Simulation summary

formula, space group, case, lab value, functional, remark, result
hexagonal WPb₂, P6₂22, at a pressure of 1 GPa, -, DFT (PBE), -, lattice parameter a 5.545 angstrom; lattice parameter c 7.619 angstrom; ρ_calc 14.69 g/cm³; average nearest-neighbour interatomic distance 2.989 angstrom; shortest W nearest-neighbour distance 2.989 angstrom; longest W bond length in the first coordination shell 3.227 angstrom
tetragonal LiAuSb, P4₂22, -, -, DFT-LDA, doubtful: it includes the strain energy of another functional's geometry, enthalpy of formation -0.21 eV atom⁻¹
AgSbS2, Pmmm, -, -, DFT (PBE), -, N(E) within ~0.2 eV of E_F 0.522 states/eV per atom; average electron speed at the Fermi level 5.402 10⁵ m/s
tetragonal VNbO₄, P4̄m2, -, -, DFT (PBEsol), doubtful: it includes the strain energy of another functional's geometry, enthalpy of formation -2.53 eV atom⁻¹
RuNiCl₆, -, "isolated sheet, biaxial strain ε_∥ = +1%", -, MACE-MPA-0 (machine-learned potential), -, lowest zone-centre optic mode frequency (negative when imaginary) 91.98 cm-1
hexagonal ordered W₀.₅Mo₀.₅Se₂, P6̄m2, -, "W0.5Mo0.5Se2 (monolayer, P63/mmc): optical gap 1.63 eV (monolayer, 12 K, photoluminescence)", GW (G0W0 from LDA), -, computed E_g 1.28 eV
trigonal InAl₂As₃, P3m1, -, -, PET-MAD-S 1.6 (machine-learned potential), -, Voigt–Reuss–Hill shear modulus 33.74 GPa; VRH Young's modulus 86.01 GPa; single-crystal elastic constant C11 114.4 GPa; single-crystal elastic constant C12 41.13 GPa; single-crystal elastic constant C13 33.75 GPa; single-crystal elastic constant C33 126.2 GPa
CaIrO3, Cmcm, -0.8% biaxial strain in the (001) plane, "unstrained CaIrO3 (post-perovskite, Cmcm): band gap 0.34 eV (resistivity)", PW91, -, computed E_g 0.00 eV
tetragonal Ruddlesden-Popper Sr₃Hf₂O₇, -, -, -, r2SCAN+SOC, -, directional harmonic mean hole mass ⟨1/m_h*⟩⁻¹ 1.452 m_0
orthorhombic LaGaO₃, Imma, -, -, DFT (PBE), -, enthalpy of formation -2.64 eV atom⁻¹
orthorhombic TaVO₅, Cmcm, -, -, DFT (PBEsol), doubtful, enthalpy of formation -2.41 eV atom⁻¹
tetragonal BaMnCoAs₂, I4̄m2, -, -, SevenNet-0 (machine-learned potential), -, volume per atom 20.6 Å³/atom
tetragonal Ba₂ScTaO₆, P4/mmm, uniaxially strained by +1.5% along [100], -, DFT (PBEsol), doubtful, ⟨ε_∞⟩ 5.166; zero-frequency electronic refractive index (directional average) 2.273
Fe2PtPd, Pmmm, on the lattice of Fe2PtNi, -, DFT (PBEsol), -, average nearest-neighbour interatomic distance 2.574 angstrom; average distance from the Pd site to its 12 nearest neighbors 2.581 angstrom
hexagonal Ba₂CuS₃, P6̄, -, -, PBE+D3(BJ), -, density of states at the Fermi energy 1.627 states/eV per atom
tetragonal HfRuNiSi₂, I4̄m2, -, -, PET-OMat-S (machine-learned potential), without LO-TO splitting, ω_max(Γ) 515 cm-1